Simulation summary

At the mBEEF level, CrRh in Cmmm, no. 65 (remark: doubtful: it includes the strain energy of another functional's geometry) shows a formation energy per atom of 0.08 eV atom⁻¹.
At the HSE06 level, a (100)-oriented RbAgHgTe2 surface in C2/m, no. 12 (20.6 Å film) shows an electron affinity χ of 3.27 eV.
At the r2SCAN level, a (10-10)-oriented Pd5Zn surface in P-62m, no. 189 (4.1 Å film) shows a surface energy of 1.78 J m⁻².
According to r2SCAN, a Ge atom occupying a Si lattice site (10-fold site) in Y5Si3 in Fmmm, no. 69 (1 in 12) has a unit-cell parameter a of 10.72 angstrom, a cell length b of 10.72 angstrom and a relative change in mean atomic volume of 0.331 %.
At the r2SCAN+rVV10 level, a Co atom occupying a Pd lattice site (site 1 of 3) in Sr2Pd4InAs3 in C222, no. 21 (1 in 12) (remark: doubtful: it includes the strain energy of another functional's geometry) shows a ΔE_sub of 0.63 eV.
According to MACE-MPA-0 (machine-learned potential), Np2Rh2In in P4/mbm, no. 127 has a formation energy per atom of -0.29 eV atom⁻¹.
At the HSE03 level, Th2Pd2In in P4/mbm, no. 127 shows a calculated band-gap energy of 0.00 eV.
According to HSE06, a neutral Ru-on-Ti antisite in TiRuGe in Pnma (24-atom cell) has an electronic density of states near the Fermi level (within about 0.4 eV) of 0.347 states/eV per atom.
According to r2SCAN+SOC, PtCuZn3Sn2 in P6_3/mmc, no. 194 has an electronic density of states near the Fermi level (within about 0.4 eV) of 0.241 states/eV per atom.
At the r2SCAN level, a (11-20)-oriented BaMoSbO6 surface in P312, no. 149 (5.4 Å film) shows an average nearest-neighbor distance ⟨d_NN⟩ of 1.941 angstrom, an extent of the slab's atomic coordinates along the surface normal of 5.239 angstrom and a minimum interatomic distance of 1.701 angstrom.
At the PBEsol level, a neutral Ga vacancy (site 3 of 3) in In4Ga3AlSe8 in P-42m (32-atom cell) shows an electronic density of states near the Fermi level (within about 0.4 eV) of 0.393 states/eV per atom.
At the MACE-MPA-0 (machine-learned potential) level, Sr2PbC3O9 in C2, no. 5 shows a mean atomic volume of 15.0 Å³ per atom.
At the r2SCAN level, a Se atom occupying a P lattice site in SrFe2P4 in I4/mmm, no. 139 (1 in 16) shows an electronic density of states near the Fermi level (within about 0.4 eV) of 0.524 states/eV per atom.
At the r2SCAN level, Lu substituting for Nb in NbS in P3m1 (1 in 18) shows a ΔE_sub of -1.65 eV.
According to PBEsol, Ti2FeAl3 in P6_3/mmc, no. 194 has an electronic density of states near the Fermi level (within about 0.4 eV) of 1.031 states/eV per atom and a largest single-site spin moment (m_max) of 0.000 μB.
At the vdW-DF3-opt1 level, a (100)-oriented surface of magnesium selenate (MgSeO4) in I-4, no. 82 (5.4 Å film) shows an electron affinity χ of 4.61 eV.
According to r2SCAN, CdHgS2 in R3m, no. 160 has a mean atomic volume of 25.8 Å³ per atom.
According to r2SCAN, a Co atom occupying a Cu lattice site in NbCuAl2 in P4/mmm, no. 123 (1 in 8) has a unit-cell parameter a of 3.952 angstrom, a unit cell dimension c of 3.776 angstrom, an avg. dopant–NN distance (12 neighbors) of 2.739 angstrom and a relative change in mean atomic volume of -0.123 %.
According to optB88-vdW, SrPt2O6 in P-31m has an electronic density of states near the Fermi level (within about 0.4 eV) of 0.800 states/eV per atom.
At the LDA level, a (0001)-oriented Fe2Co2Ge surface in R-3m, no. 166 (4.1 Å film) shows a net magnetic moment μ of 1.59 μ_B/atom.
At the r2SCAN+SOC level, La4CuO7 in C2/m, no. 12 shows an electronic density of states near the Fermi level (within about 0.4 eV) of 0.062 states/eV per atom.
According to WC, PdNi5 in P-3m1, no. 164 (remark: doubtful: it includes the strain energy of another functional's geometry) has a formation energy per atom of 0.07 eV atom⁻¹.
According to PET-OMat-S (machine-learned potential), Ni2Se3 in R-3c, no. 167 has a formation energy per atom of -0.26 eV atom⁻¹.
According to r2SCAN, a Fe atom occupying a Mg lattice site in lithium niobate-type magnesium titanate (1 in 8) has a unit-cell parameter a of 5.074 angstrom, a unit cell dimension c of 13.73 angstrom, an avg. dopant–NN distance (6 neighbors) of 2.098 angstrom and a relative change in mean atomic volume of 0.129 %.
According to HSE06, Ag2SbBS4 in Pmn2_1, no. 31 has a calculated widest band gap in the vicinity of the Fermi level of 1.917 eV and a calculated HOMO-LUMO gap of 1.917 eV.
According to rev-vdW-DF2, MgTaN2 in I4_1/amd, no. 141 (remark: doubtful: it includes the strain energy of another functional's geometry) has a formation energy per atom of -1.31 eV atom⁻¹.
According to HSE12s, a (100)-oriented Fe5Sn surface in C2/m, no. 12 (14.3 Å film) has a net magnetic moment μ of 2.52 μ_B/atom.
According to r2SCAN, Ni6Co5Al in Immm, no. 71 has an electronic density of states near the Fermi level (within about 0.4 eV) of 0.789 states/eV per atom, a spin polarisation near the Fermi level of -63.63 % and a largest single-site spin moment (m_max) of 1.986 μB.
According to PBEsol, a slab model of the (111) surface of niobium (Nb) (about 11 Å thick) has an electronic density of states near the Fermi level (within about 0.2 eV) of 0.865 states/eV per atom.
At the r2SCAN+D3(BJ)-ATM level, Re substituting for Ga in delafossite CuGaO2 in R-3m (25% Re) (remark: doubtful: the moment doesn't fit the electron count, so bands are partly filled on this k-mesh) shows a calculated widest band gap in the vicinity of the Fermi level of 0.734 eV and a calculated HOMO-LUMO gap of 0.000 eV. As measured, undoped CuGaO2 (R-3m) has a band gap of 2.55 eV (powder, optical absorption).
At the r2SCAN level, a (100)-oriented RbKCaH4 surface in I4mm, no. 107 (4.4 Å film) shows a valence band maximum below the vacuum level of 4.27 eV.
At the r2SCAN level, a (100)-oriented MoRu surface in C2, no. 5 (7.0 Å film) shows a vacuum work function of 4.25 eV.